formula  space group  system  observed  method  remark  result
Ti2WPtSi4  Pm  -  -  GGA-PBE  -  average DOS within approximately ±0.2 eV of the Fermi level 0.431 states/eV per atom
TaWS3Te  P3m1  -  -  PBE+D3(BJ)  -  average DOS within approximately ±0.2 eV of the Fermi level 0.426 states/eV per atom
AuCuSn2  P-3m1  -  -  GGA-PBEsol  -  average DOS within approximately ±0.2 eV of the Fermi level 0.321 states/eV per atom
TiCuAl2  P4/mmm  -  -  LDA  -  average DOS within approximately ±0.2 eV of the Fermi level 0.455 states/eV per atom; mean magnitude of the group velocity on the Fermi surface 4.561 10⁵ m/s
ordered Zr0.5Ti0.5Se2  I-4m2  uniaxial strain ε = +3% along [100]  -  r²SCAN  doubtful  average DOS within approximately ±0.2 eV of the Fermi level 0.117 states/eV per atom
Zr3Se4Te2  P-3m1  -  -  rSCAN  -  average DOS within approximately ±0.2 eV of the Fermi level 0.168 states/eV per atom
TcN  F-43m  -  -  TPSS  -  average DOS within approximately ±0.2 eV of the Fermi level 0.558 states/eV per atom; mean magnitude of the group velocity on the Fermi surface 2.194 10⁵ m/s
Sr2ZrCP4  C2/m  -  -  GGA-PBE  -  average DOS within approximately ±0.2 eV of the Fermi level 0.288 states/eV per atom
W4HfCN4  R3m  constrained to the Ti4HfCN4 lattice  -  GGA-PBEsol  -  average DOS within approximately ±0.2 eV of the Fermi level 0.493 states/eV per atom
Hf3NbN4  P4/mmm  -  -  WC  -  average DOS within approximately ±0.2 eV of the Fermi level 0.342 states/eV per atom
α-Co  P6_3/mmc  at 10 GPa  Co (P63/mmc) at ambient pressure: ordered moment = 1.71 μB (powder, for Co)  r²SCAN  -  average DOS within approximately ±0.2 eV of the Fermi level 0.694 states/eV per atom; spin polarization near E_F -67.87 %; maximum atom-resolved spin moment 1.849 μ_B
ZrSiO  P4/nmm  -  -  GGA-PBEsol  -  average DOS within approximately ±0.2 eV of the Fermi level 0.180 states/eV per atom; arithmetic mean of the Voigt and Reuss shear moduli 119.0 GPa; polycrystalline Young's modulus (Hill) 294.3 GPa; elastic tensor component C11 334.9 GPa; elastic tensor component C12 118.3 GPa; elastic tensor component C13 86.90 GPa
HfTiW2Mo2  Imm2  +2% biaxial strain in the (001) plane, other dimensions held  -  TPSS  -  average DOS within approximately ±0.2 eV of the Fermi level 0.498 states/eV per atom
Zr2CN  P-3m1  -  -  GGA-PBEsol  -  average DOS within approximately ±0.2 eV of the Fermi level 0.335 states/eV per atom; mean magnitude of the group velocity on the Fermi surface 4.895 10⁵ m/s
PtPdSi  Amm2  +1.6% biaxial strain parallel to (001)  -  LDA  -  average DOS within approximately ±0.2 eV of the Fermi level 0.222 states/eV per atom
La2MnAlO6  C2/m  -  -  LDA  -  average DOS within approximately ±0.2 eV of the Fermi level 0.171 states/eV per atom; spin polarization near E_F 100 %; maximum atom-resolved spin moment 3.721 μ_B
BaHg2SnO5  P3m1  -  -  PBE+D3  doubtful  average DOS within approximately ±0.2 eV of the Fermi level 0.107 states/eV per atom
ordered PtSi0.25Ge0.75  Pm  +2% biaxial strain parallel to (100)  -  optB88-vdW  -  average DOS within approximately ±0.2 eV of the Fermi level 0.331 states/eV per atom; strain energy 6.997 meV atom⁻¹; avg. in-plane stress (+ = tension) 3.074 GPa
CaCuO2  P4/mmm  -  -  WC  -  average DOS within approximately ±0.2 eV of the Fermi level 0.180 states/eV per atom; mean magnitude of the group velocity on the Fermi surface 6.553 10⁵ m/s; arithmetic mean of the Voigt and Reuss shear moduli 75.29 GPa; polycrystalline Young's modulus (Hill) 190.6 GPa; elastic tensor component C11 336.0 GPa; elastic tensor component C12 157.5 GPa
HfPtSe3Te  P3m1  +1% biaxial strain parallel to (0001)  -  optB88-vdW  -  average DOS within approximately ±0.2 eV of the Fermi level 0.144 states/eV per atom; strain energy 2.119 meV atom⁻¹; avg. in-plane stress (+ = tension) 1.302 GPa
HfReSe4  P2/m  -  -  rSCAN  -  average DOS within approximately ±0.2 eV of the Fermi level 0.477 states/eV per atom
Pt2LiZn  P4/mmm  -  -  r²SCAN  -  average DOS within approximately ±0.2 eV of the Fermi level 0.231 states/eV per atom; mean magnitude of the group velocity on the Fermi surface 8.575 10⁵ m/s
PtCo3Si4  Amm2  -  -  r²SCAN  -  average DOS within approximately ±0.2 eV of the Fermi level 0.306 states/eV per atom; spin polarization near E_F -45.64 %; maximum atom-resolved spin moment 0.804 μ_B
ordered Hf0.25Zr0.25Ti0.5N  Pmmm  (010) biaxial strain, ε_∥ = +1.6%, ε_⊥ = 0  -  r²SCAN  -  average DOS within approximately ±0.2 eV of the Fermi level 0.422 states/eV per atom; strain energy 11.19 meV atom⁻¹; avg. in-plane stress (+ = tension) 9.865 GPa
Cs2AuInBr6  Fm-3m  at 1.5 GPa  -  GGA-PBE  -  average DOS within approximately ±0.2 eV of the Fermi level 0.143 states/eV per atom
L12 Ni3Pd  -  -  -  GGA-PBEsol  doubtful  average DOS within approximately ±0.2 eV of the Fermi level 1.607 states/eV per atom; mean magnitude of the group velocity on the Fermi surface 2.341 10⁵ m/s
Co3Pt2Ni3  P4mm  -  -  r²SCAN  -  average DOS within approximately ±0.2 eV of the Fermi level 0.892 states/eV per atom; spin polarization near E_F -68.61 %; maximum atom-resolved spin moment 2.003 μ_B
LiRhAl2  Fm-3m  -1% biaxial strain parallel to (001)  -  GGA-PBE  -  average DOS within approximately ±0.2 eV of the Fermi level 0.364 states/eV per atom; mean magnitude of the group velocity on the Fermi surface 8.155 10⁵ m/s
Ir2PtPdSi4  Pm  -0.8% biaxial strain parallel to (001)  -  GGA-PBEsol  -  average DOS within approximately ±0.2 eV of the Fermi level 0.172 states/eV per atom; strain energy 2.176 meV atom⁻¹; avg. in-plane stress (+ = tension) -2.930 GPa
Li2AgNbO4  P-6m2  -  -  GGA-PBEsol  -  average DOS within approximately ±0.2 eV of the Fermi level 0.185 states/eV per atom
Li2F  P-3m1  uniaxial strain ε = +1.6% along [11-20]  -  GGA-PBEsol  doubtful  average DOS within approximately ±0.2 eV of the Fermi level 0.136 states/eV per atom
SiTiN2  R-3m  at 15 GPa  -  r²SCAN  -  average DOS within approximately ±0.2 eV of the Fermi level 0.140 states/eV per atom